First-principles data

At the B3LYP level, La2Hf2O7 pyrochlore shows a calculated least direct gap of 6.33 eV.

According to PBE+D3, C15 GdIr2 has an energy of formation of -0.79 eV/atom. Measurements on it find a formation enthalpy of -210 kJ/mol (powder, direct synthesis calorimetry).